Computed values

crystal; symmetry; case; experiment; theory; remark; result
La3BiO7 (100) surface; Cmcm; -; -; r²SCAN+rVV10; -; surface energy 1.2 J/m²
monoclinic ZrO2; P21/c; (111) surface; ZrO2 (monoclinic, P21/c): mean surface energy = 2.9 J/m² (surface enthalpy, hydrated surface, averaged over facets, calorimetry on nanoparticles); r²SCAN; -; surface energy 1.4 J/m²
Li4FeSi2O7; Cc; -; -; r²SCAN+U; -; formation energy -2.6 eV per atom
NbSe5; Cmcm; -; -; vdW-DF3-opt2; -; net magnetic moment 0.0 μB per atom
YCo2Ge2; I4/mmm; -; -; r²SCAN+rVV10; -; mean absorption of a small sphere in water from 400 to 700 nm 17.0 μm² per μm³
MgMn6O12; Cc; -; -; an independent-particle absorption spectrum (r²SCAN, shifted to HSE06's gap); -; "limiting solar efficiency of a film 100 nm thick 5.9 %; computed height of the onset of absorption above the band gap 0.01 eV"
Ba3CoO5; I4/mcm; -; -; r²SCAN; -; formation energy -2.4 eV per atom
MnPd6Zn5 (010) surface; Cmmm; -; -; r²SCAN; -; surface energy 1.5 J/m²
CuNiSbS3; P212121; -; -; HSE; -; computed least direct gap 1.35 eV
CsCd4As3; P4/mmm; -; -; r²SCAN; -; net magnetic moment 0.0 μB per atom
MgHgS2; P-4m2; -; -; Boltzmann equation in r²SCAN+rVV10; -; "share of the lattice thermal conductivity that is tunnelling between modes at 300 K by the Boltzmann equation in r2SCAN 4.69 %; ratio of the best direction's lattice thermal conductivity to the worst's at 300 K by the Boltzmann equation in r2SCAN 2.34; lattice thermal conductivity in its worst direction at 300 K by the Boltzmann equation in r2SCAN 1.18 W/(m K); mean width of the phonons, as a share of their frequency, at 300 K by the Boltzmann equation in r2SCAN 4.27 %; mean lattice thermal conductivity in r2SCAN with dispersion forces at 300 K 2.2 W/(m K)"
zircon-type LuAsO4; -; -; -; Boltzmann equation in r²SCAN; -; "share of the lattice thermal conductivity that is tunnelling between modes at 300 K by the Boltzmann equation in r2SCAN 2.95 %; ratio of the best direction's lattice thermal conductivity to the worst's at 300 K by the Boltzmann equation in r2SCAN 1.27; lattice thermal conductivity in its worst direction at 300 K by the Boltzmann equation in r2SCAN 9.76 W/(m K); mean width of the phonons, as a share of their frequency, at 300 K by the Boltzmann equation in r2SCAN 1.39 %; mean lattice thermal conductivity at 300 K by the Boltzmann equation in r2SCAN 10.65 W/(m K)"
alpha-Bi2Se3; -; -; Bi2Se3 (R-3m): Young's modulus = 110.2 GPa (Se-deficient, Bi-rich, c-axis-oriented film on InP(111), nanoindentation); r²SCAN+D4; -; "shear modulus 19 GPa; Young's modulus 47 GPa"
LiP5; Pna21; -; -; HSE06+D3; -; formation energy -0.3 eV per atom
stannite Cu2HgGeTe4; I-42m; -; -; HSE; -; least vertical distance from the electrons' band to the next, near its edge, in HSE06, up to 5 eV 1.43 eV
Ag2HgGeSe2S2; C2; -; -; HSE; -; formation energy -0.3 eV per atom
CsRb2Ho(PO4)2; P-3m1; -; -; r²SCAN; -; "electronic permittivity 2.73; lowest optical vibration at Γ 38 cm⁻¹; highest vibration at Γ, with the longitudinal shift 1152 cm⁻¹"
Cs2SiH6; Fm-3m; -; -; DD-r²SCANH with spin-orbit coupling; -; computed band gap 4.9 eV
BeSiAsP; Cc; -; -; Boltzmann equation in r²SCAN; -; "share of the lattice thermal conductivity that is tunnelling between modes at 300 K by the Boltzmann equation in r2SCAN 0.09 %; ratio of the best direction's lattice thermal conductivity to the worst's at 300 K by the Boltzmann equation in r2SCAN 1.09; lattice thermal conductivity in its worst direction at 300 K by the Boltzmann equation in r2SCAN 73.38 W/(m K); mean width of the phonons, as a share of their frequency, at 300 K by the Boltzmann equation in r2SCAN 0.26 %; mean lattice thermal conductivity at 300 K by the Boltzmann equation in r2SCAN 76.04 W/(m K); mean lattice thermal conductivity in r2SCAN at 300 K in grains of 20 nm 7.07 W/(m K)"
pseudowollastonite-type SrSiO3; -; -; -; Boltzmann equation in r²SCAN; -; "share of the lattice thermal conductivity that is tunnelling between modes at 300 K by the Boltzmann equation in r2SCAN 11.39 %; ratio of the best direction's lattice thermal conductivity to the worst's at 300 K by the Boltzmann equation in r2SCAN 1.41; lattice thermal conductivity in r2SCAN at 300 K in the worst direction 2.63 W/(m K); mean width of the phonons, as a share of their frequency, at 300 K by the Boltzmann equation in r2SCAN 2.23 %; mean lattice thermal conductivity at 300 K by the Boltzmann equation in r2SCAN 3.00 W/(m K)"
Cu2TeSe3; Cc; -; -; r²SCAN+rVV10; -; volume 23 Å³ per atom
Mg2GeO4; R-3; -; Mg2GeO4 (Fd-3m): volume = 10.01 Å³/atom (diffraction); HSE; -; volume 13 Å³ per atom
Ag2ZnSiS4; Pc; -; -; an optimally tuned hybrid (PBE-based); -; "tuned share of exact exchange at short range 30.2 %; spread of the Wannier function that it's tuned on 2.26 Å²"
Cs3IO5; Cmcm; -; -; r²SCANh; without LO-TO splitting; highest zone-center phonon frequency 764 cm⁻¹